crystal  space group  theory  remark  E_form [eV/atom]  expt.
Au3Co  Pm-3m, #221  GGA-PBEsol  not the ground state  0.2  -
Na3LiNb4O12  R3  GGA-PBE  doubtful: it includes the strain energy of another functional's geometry  -2.5  -
zinc blende CdS  -  vdW-DF-cx  doubtful: it includes the strain energy of another functional's geometry  -0.7  formation enthalpy -148 kJ/mol (give or take 0.022, at 298 K, by oxide melt solution calorimetry)
FeB-type TiSi  Pnma  rev-vdW-DF2  doubtful: it includes the strain energy of another functional's geometry  -0.8  formation enthalpy -145 kJ/mol (direct reaction calorimetry)
HfSi4Ta  C2/m, #12  optB88-vdW  doubtful: it includes the strain energy of another functional's geometry  -0.3  -
Mo3Te8Ti  Pm, #6  LDA  doubtful: it includes the strain energy of another functional's geometry  -0.3  -
AlAsK2NaP  Ima2, #46  GGA-PBEsol  doubtful: it includes the strain energy of another functional's geometry  -0.6  -
AlB2-type B2V  -  r²SCAN  doubtful: it includes the strain energy of another functional's geometry  -0.8  formation enthalpy -203.76 kJ/mol, or -0.70394 eV/atom (298 K)